## Ba3SiSe (P3m1), fixed Sr3SiSe cell
PET-OMat-S (machine-learned potential) results
remark: without LO-TO splitting
top optical phonon: 257 cm-1

## LaLuAl2O6 (R32), -1.2% biaxial strain in the (0001) plane
PET-MAD-S 1.6 (machine-learned potential) results
energy relative to the unstrained cell: 4.521 meV/atom
mean in-plane stress, positive in tension: -5.894 GPa

## K2AgMnF6 (Fm-3m)
LDA results
density of states within about 0.2 eV of the Fermi level: 0.199 states/eV per atom
spin polarisation near the Fermi level: 100 %
largest spin moment on one atom: 3.704 μB

## KYCo2O6 (P4/mmm)
PBEsol results
volume: 10.4 Å³/atom

## PbBe2Ge2 (P4/nmm), +4.5% [100] uniaxial strain, lateral dimensions fixed
PET-OMAD-S (machine-learned potential) results
energy relative to the unstrained cell: 10.19 meV/atom
uniaxial stress, positive in tension: 4.060 GPa

## Ca2Co2In (C2)
PBE results
largest spin moment on one atom: 0.910 μB

## Sc2Ge2Se5 (P-3m1)
PBE results
remark: doubtful: it includes the strain energy of another functional's geometry
energy of formation: -1.03 eV/atom

## ordered In0.75Al0.25P (Pmm2)
PET-OMAD-S+D3(BJ) (machine-learned potential) results
volume: 23.4 Å³/atom

## LuMnO3 (P6_3cm)
PBE+U results
largest spin moment on one atom: 3.840 μB
measured: ordered moment = 3.7 μB (hexagonal YMnO3 type, for Mn, neutron diffraction)

## SrSnO3 (Imma)
PBEsol results
energy relative to the Pm-3m structure: -39.21 meV/atom

## Tb2Co21C6 (Fm-3m)
PBE results
lattice constant a: 10.55 Å

## ordered AlAs0.75P0.25 (P-43m)
PBEsol results
mean electron mass: 0.30 m_e

## Sc3YAlN5 (R3m)
r2SCANh results
calculated smallest direct gap: 2.172 eV

## ordered Ge0.25Si0.75O2 (Immm), -0.75% (001) biaxial strain
PBE results
volume: 8.4 Å³/atom

## Si7C3 (Imm2), at 8 GPa
PET-OMat-S (machine-learned potential) results
volume: 13.6 Å³/atom

## ordered Ga0.5Al0.5As0.5Sb0.5 (P3m1), +1% [1-100] uniaxial strain, lateral dimensions fixed
PBE results
mean distance to the nearest neighbour: 2.562 Å
shortest distance from Al to its first shell of neighbours: 2.495 Å
longest distance from Al to its first shell of neighbours: 2.695 Å

## ScAuGe (P6_3mc)
SCAN results
remark: doubtful: the average over energy may be far from the value at the Fermi level itself, and can even change the other way
density of states within about 0.2 eV of the Fermi level: 0.332 states/eV per atom

## alpha-BiB3O6 (C2), +2.25% (100) biaxial strain
PET-MAD-S 1.6 (machine-learned potential) results
remark: doubtful: it relaxed to a cell whose proportions differ from the given one's by over 8%
volume: 11.7 Å³/atom
measured: unstrained BiB3O6 (C2): volume = 11.13 Å³/atom (diffraction)

## ordered Mg0.5Zn0.5Ga2O4 (F-43m)
r2SCAN results
density: 5.666 g/cm³
mean distance to the nearest neighbour: 1.978 Å
lattice constant a: 8.350 Å
mean distance from the Ga site to its 6 nearest neighbours: 1.998 Å

## ordered Ta0.5Nb0.5TiAl6 (Pmmm)
BLYP results
remark: doubtful: it includes the strain energy of another functional's geometry
energy of formation: -0.35 eV/atom

## ordered Ta0.5Nb0.5As0.5P0.5 (Cm)
SevenNet-l3i5 (machine-learned potential) results
volume: 17.0 Å³/atom

## GeSSe, freestanding sheet
r2SCAN results
remark: doubtful
ionization energy: 6.35 eV

## NbWAl10 (P312), +1% biaxial strain in the (0001) plane
PW91 results
remark: doubtful
density of states within about 0.4 eV of the Fermi level: 0.295 states/eV per atom

## TaTi2VO8 (Cm)
PBEsol results
energy of formation: -2.91 eV/atom